We ran PBEsol+SOC on trigonal Co3CuAl2 (space group No. 156) (at 6 GPa) (remark: doubtful) and found that its mean density of states in a window of roughly ±0.2 eV centred on E_F is 0.944 states/eV per atom, its largest atomic spin magnetic moment is 1.125 μB and its maximum on-site orbital magnetic moment (absolute value) is 0.050 μB.
When orthorhombic Cr2OTeBr2 (space group No. 59) (at 1 GPa) is calculated with MS-B86bl, the calculated energy band gap is 0.00 eV.
We ran PET-OMat-S (machine-learned potential) on tetragonal Mg4Pt3Cd (space group No. 123) and found that its E_form is -0.67 eV per atom.
When orthorhombic Pb3C (space group No. 67) is calculated with DFT (r2SCAN), the volume per atom is 26.2 A^3/atom.
We ran DFT (LDA) on Al3B3N5Sb (space group Cm) and found that its volume per atom is 14.4 A^3/atom.
We ran r2SCAN+rVV10 on orthorhombic Ge2Si2C (space group No. 44) (at 8 GPa) and found that its mean density of states in a window of roughly ±0.2 eV centred on E_F is 0.074 states/eV per atom.
When Ag2Cr2SnS6 (space group C2) is calculated with DFT (r2SCAN), the E_form is -0.65 eV per atom.
We ran MACE-MPA-0 (machine-learned potential) on cubic K2LaRuO6 (space group No. 225) and found that its volume per atom is 15.7 A^3/atom.
We ran DFT (LDA) on Ni3Mg (space group I4/mmm) (on the lattice of Pd3Mg) (remark: doubtful: the average over energy may be far from the value at the Fermi level itself, and can even change the other way) and found that its mean density of states in a window of roughly ±0.2 eV centred on E_F is 1.560 states/eV per atom.
When monoclinic Rh3PtCu4 (space group No. 10) is calculated with DFT (r2SCAN), the volume per atom is 13.0 A^3/atom.
When UPb (phase not stated) is measured, the formation enthalpy is -37.6 kJ/mol (298 K). We ran PET-OMat-S (machine-learned potential) on tetragonal UPb (space group No. 123) (remark: doubtful: it relaxed to a cell whose proportions differ from the given one's by over 8%) and found that its E_form is 0.35 eV per atom.
When Nb3TeCl7 (space group P3m1) is calculated with DFT (LDA) (remark: doubtful: it includes the strain energy of another functional's geometry), the E_form is -1.46 eV per atom.
We ran hybrid DFT (HSE06) on rhombohedral Ca4NiSe6 (space group No. 167) and found that its calculated energy band gap is 0.55 eV.
When orthorhombic CBrN (space group No. 59) (on the lattice of CClN) is calculated with HSE06+D3(BJ), the calculated energy band gap is 5.98 eV.
We ran optPBE-vdW on rhombohedral LuAlH6 (space group No. 166) (at 4 GPa) (remark: doubtful) and found that its harmonic mean of the directional hole effective masses is 0.460 m_0.
When Au4Zn4Ge (space group I4/mmm) is calculated with DFT (PBEsol), the lowest q = 0 optical phonon frequency ν_opt (minus sign if imaginary) is -29.30 1/cm.
We ran DFT (r2SCAN) on triclinic Cr3NiP4 (space group No. 2) (remark: not the ground state; doubtful: it includes the strain energy of another functional's geometry) and found that its E_form is -0.45 eV per atom.
When cubic Ba2BiAsO6 (space group No. 225) is calculated with rMS-RPBEl, the volume per atom is 15.0 A^3/atom.
In experiments on unstrained MnGaGe (P4/nmm), the saturation moment per atom is 0.5533 μB (4.2 K, saturation magnetization). We ran DFT (PBEsol) on MnGaGe (space group P4/nmm) (+3.6% biaxial strain in the (001) plane) and found that its magnetization M is 0.53 μB/atom.
When HfPo (space group Fm-3m) is calculated with hybrid DFT (HSE06), the calculated energy band gap is 0.00 eV.
We ran OFR2 on Ti (space group P6/mmm) and found that its mean density of states in a window of roughly ±0.2 eV centred on E_F is 0.893 states/eV per atom and its mean magnitude of the group velocity on the Fermi surface is 2.105 10⁵ m/s.
We ran PET-OMAD-S (machine-learned potential) on monoclinic Cu2CdSnSe3Te (space group No. 8) and found that its volume per atom is 25.3 A^3/atom.
When tetragonal Ti2FeRuCo2Al2 (space group No. 115) is calculated with DFT (PBEsol) (remark: without LO-TO splitting), the highest-frequency Γ mode without LO–TO splitting is 422 1/cm.
We ran PET-OMAD-S (machine-learned potential) on rhombohedral HgInAsSe (space group No. 160) and found that its volume per atom is 28.5 A^3/atom.
We ran GLLB-SC on CH3Cl3Sn (space group Pnma) (+3.6% shear strain between [001] and [010]) and found that its harmonic mean of the directional hole effective masses is 1.548 m_0.
We ran DFT (r2SCAN) on tetragonal W3ReO12 (space group No. 107) and found that its E_form is -2.12 eV per atom.
We ran EAM (force field) on ZrTa7 (space group P4/mmm) and found that its lowest q = 0 optical phonon frequency ν_opt (minus sign if imaginary) is 83.04 1/cm.
When trigonal Al3PAsSb (space group No. 156) is calculated with DFT (PBEsol), the calculated minimum direct band gap is 0.629 eV.
When rhombohedral PAt3 (space group No. 148) (+1.5% biaxial strain in the (0001) plane) is calculated with r2SCAN+D3(BJ), the volume per atom is 41.9 A^3/atom.
We ran PET-OMAD-S (machine-learned potential) on monoclinic Sc4AsTeSeS (space group No. 10) (remark: without LO-TO splitting) and found that its highest-frequency Γ mode without LO–TO splitting is 345 1/cm.
When TaGe (space group P63/mmc) is calculated with DFT (r2SCAN), the mean density of states in a window of roughly ±0.2 eV centred on E_F is 0.462 states/eV per atom, the mean magnitude of the group velocity on the Fermi surface is 6.032 10⁵ m/s and the energy difference ΔE with respect to the P213 phase is 208.1 meV/atom.
When 1T'-TaTe2 (-3% biaxial strain in the (100) plane) is calculated with r2SCAN+D3(BJ), the mean density of states in a window of roughly ±0.2 eV centred on E_F is 0.335 states/eV per atom, the strain-induced change in total energy is 11.87 meV/atom and the average in-plane stress (σ_xx + σ_yy)/2 (tensile > 0) is -2.584 GPa.